DFT results

We ran r²SCAN on In at the Ta position (InTa) in CuAl2-type Ta₂Ni (I4/mcm, No. 140) (1/16 substitution) and found that its a-axis lattice constant is 6.190 Å, its cell parameter along the c axis is 4.864 Å, its mean dopant-site bond length (CN = 15) is 3.016 Å and its volume change per atom is 0.485 %. We ran r²SCAN on CsNa2Bi (Pmmn) and found that its a-axis lattice constant is 5.503 Å, its lattice constant b is 7.721 Å and its cell parameter along the c axis is 7.757 Å. When a substitutional La impurity (LaNb) in niobium (1/32 substitution) is calculated with r²SCAN, the a-axis lattice constant is 3.321 Å, the mean dopant-site bond length (CN = 8) is 2.955 Å and the volume change per atom is 1.438 %. When La₃Ru₂Sn₇ (P2/m, No. 10) is calculated with GGA-PBEsol, the a-axis lattice constant is 4.678 Å, the lattice constant b is 4.642 Å and the cell parameter along the c axis is 14.06 Å. We ran r²SCAN on Mn substituting for Mo in NbMoSi (P-62m) (16.7% Mn) and found that its a-axis lattice constant is 6.852 Å, its cell parameter along the c axis is 3.330 Å, its mean dopant-site bond length (CN = 4) is 2.427 Å and its volume change per atom is -1.940 %. We ran HSE06 on indium sulfide (R3̄c, No. 167) and found that its a-axis lattice constant is 6.587 Å, its cell parameter along the c axis is 17.67 Å, its mass density is 4.890 g/cm^3, its average nearest-neighbor distance ⟨dNN⟩ is 2.561 Å and its minimum nearest-neighbour distance is 2.561 Å. Experimentally, it has a = 6.561, c = 17.57 Å (diffraction). Experimentally, In2S3 (β, I41/amd) has a density of 4.63 g/cm³ (300 K). When lead dioxide (Pnma, No. 62) is calculated with r²SCAN, the a-axis lattice constant is 8.087 Å, the lattice constant b is 3.511 Å and the cell parameter along the c axis is 5.633 Å. We ran r²SCAN on Cu6InO8 (Fm-3m) and found that its a-axis lattice constant is 9.130 Å. We ran r²SCAN on In at the Ge position (InGe) in magnesium germanium phosphide (I4̄2d, No. 122) (1/10 substitution) and found that its a-axis lattice constant is 5.777 Å, its cell parameter along the c axis is 10.72 Å, its mean dopant-site bond length (CN = 4) is 2.527 Å and its volume change per atom is 1.349 %. We ran r²SCAN on Ag at the Ir position (AgIr) in BaIrNiSi₂ (I4̄m2, No. 119) (1/5 substitution) and found that its a-axis lattice constant is 4.087 Å, its cell parameter along the c axis is 12.20 Å, its mean dopant-site bond length (CN = 4) is 2.428 Å and its volume change per atom is 0.958 %. We ran r²SCAN on Hf₃Zr₄CN₆ (P1, No. 1) and found that its a-axis lattice constant is 3.233 Å, its lattice constant b is 5.614 Å and its cell parameter along the c axis is 9.722 Å. When Hg at the Al position (HgAl) in Ni₄Cu₃Al (Pmm2, No. 25) (1/4 substitution) is calculated with r²SCAN, the a-axis lattice constant is 2.564 Å, the lattice constant b is 8.172 Å, the cell parameter along the c axis is 4.325 Å, the mean dopant-site bond length (CN = 12) is 2.581 Å and the volume change per atom is 1.965 %. We ran r²SCAN on TiVMoCo (F4̄3m, No. 216) and found that its a-axis lattice constant is 5.997 Å, its mass density is 7.815 g/cm^3, its average nearest-neighbor distance ⟨dNN⟩ is 2.597 Å and its minimum nearest-neighbour distance is 2.597 Å. When TiV₂Si₆ (C222, No. 21) is calculated with r²SCAN, the a-axis lattice constant is 4.603 Å, the lattice constant b is 7.937 Å and the cell parameter along the c axis is 6.386 Å. We ran r²SCAN on Nb₂Ru₃Al (P4/mmm, No. 123) and found that its a-axis lattice constant is 3.110 Å, its cell parameter along the c axis is 9.281 Å, its mass density is 9.543 g/cm^3, its average nearest-neighbor distance ⟨dNN⟩ is 2.676 Å and its minimum nearest-neighbour distance is 2.653 Å. We ran r²SCAN+D3(BJ) on Zr at the Ni position (ZrNi) in CdI2-type nickel dioxide (1/9 substitution) and found that its a-axis lattice constant is 2.825 Å, its mean dopant-site bond length (CN = 6) is 2.071 Å and its volume change per atom is 6.241 %. When As at the Te position (AsTe) (site 2 of 2) in Pt₅Se₆Te₄ (P3̄m1, No. 164) (1/12 substitution) is calculated with r²SCAN+D3(BJ), the a-axis lattice constant is 3.850 Å, the cell parameter along the c axis is 26.02 Å, the mean dopant-site bond length (CN = 3) is 2.509 Å and the volume change per atom is -0.411 %. We ran r²SCAN+rVV10 on Ge₂MnSe₄ (R3̄m, No. 166) and found that its a-axis lattice constant is 3.711 Å and its cell parameter along the c axis is 38.57 Å. We ran r²SCAN on Zn at the Ga position (ZnGa) in RuPdGaAl (F4̄3m, No. 216) (1/8 substitution) and found that its a-axis lattice constant is 6.022 Å, its mean dopant-site bond length (CN = 8) is 2.626 Å and its volume change per atom is -0.239 %. We ran r²SCAN on magnesium cyanamide (P6₃/mmc, No. 194) and found that its a-axis lattice constant is 3.262 Å and its cell parameter along the c axis is 9.421 Å. When ruthenium(III) bromide (P6₃/mcm, No. 193) is calculated with r²SCAN+rVV10, the a-axis lattice constant is 6.434 Å and the cell parameter along the c axis is 5.812 Å. As measured, it has a = 6.487, c = 5.859 Å (293 K, diffraction). When Ti₃RuZn₂ (P4/mmm, No. 123) is calculated with r²SCAN, the a-axis lattice constant is 3.100 Å, the cell parameter along the c axis is 9.322 Å, the mass density is 6.958 g/cm^3, the average nearest-neighbor distance ⟨dNN⟩ is 2.679 Å and the minimum nearest-neighbour distance is 2.655 Å. When Zn at the Al position (ZnAl) (4-fold site) in BaPt₂Al₂ (Cmme, No. 67) (1/12 substitution) is calculated with r²SCAN, the a-axis lattice constant is 6.217 Å, the lattice constant b is 6.472 Å, the cell parameter along the c axis is 10.44 Å, the mean dopant-site bond length (CN = 4) is 2.658 Å and the volume change per atom is -0.133 %. We ran r²SCAN on Bi substituting for Pb (site 1 of 4) in Pb7S5Se2 (C2/m) (1 in 21) and found that its a-axis lattice constant is 7.412 Å, its lattice constant b is 4.253 Å, its cell parameter along the c axis is 24.49 Å, its mean dopant-site bond length (CN = 6) is 2.871 Å and its volume change per atom is -0.021 %. We ran r²SCAN on Mg₃Zn₅O₈ (R3m, No. 160) and found that its a-axis lattice constant is 3.224 Å and its cell parameter along the c axis is 62.98 Å. When Nb4SbSe8 (F-43m) is calculated with r²SCAN, the a-axis lattice constant is 10.71 Å, the mass density is 6.092 g/cm^3, the average nearest-neighbor distance ⟨dNN⟩ is 2.589 Å and the minimum nearest-neighbour distance is 2.544 Å. When Zn₂HfO₄ (Imma, No. 74) is calculated with r²SCAN, the a-axis lattice constant is 5.987 Å, the lattice constant b is 6.267 Å and the cell parameter along the c axis is 8.744 Å. When Bi at the Ru position (BiRu) (next to 8 Ru and 6 Si) in Ru₅Si₃ (Pbam, No. 55) (1/20 substitution) is calculated with r²SCAN, the a-axis lattice constant is 5.358 Å, the lattice constant b is 9.941 Å, the cell parameter along the c axis is 4.020 Å, the mean dopant-site bond length (CN = 14) is 2.862 Å and the volume change per atom is 3.738 %. We ran GGA-PBEsol on a (001) film of SrCa4Au2 (about 8 Å thick (on the ordered crystal's own axes)) and found that its a-axis lattice constant is 6.627 Å, its lattice constant b is 8.165 Å, its average nearest-neighbor distance ⟨dNN⟩ is 2.965 Å and its vertical height h between the lowest and highest atoms is 7.324 Å. We ran r²SCAN on Cu substituting for Cd (site 3 of 4) in MgCd4Zn3S8 (Cm) (25% Cu) and found that its a-axis lattice constant is 26.85 Å, its lattice constant b is 3.917 Å, its cell parameter along the c axis is 6.814 Å, its mean dopant-site bond length (CN = 4) is 2.302 Å and its volume change per atom is -4.717 %. When vanadium at the Al position in beta1-Cu₃Al (Fm3̄m, No. 225) (1/8 substitution) is calculated with r²SCAN, the a-axis lattice constant is 5.790 Å, the mean dopant-site bond length (CN = 8) is 2.543 Å and the volume change per atom is 0.423 %. When MgSO4 (Pmn21) is calculated with r²SCAN, the a-axis lattice constant is 5.907 Å, the lattice constant b is 4.701 Å and the cell parameter along the c axis is 4.624 Å.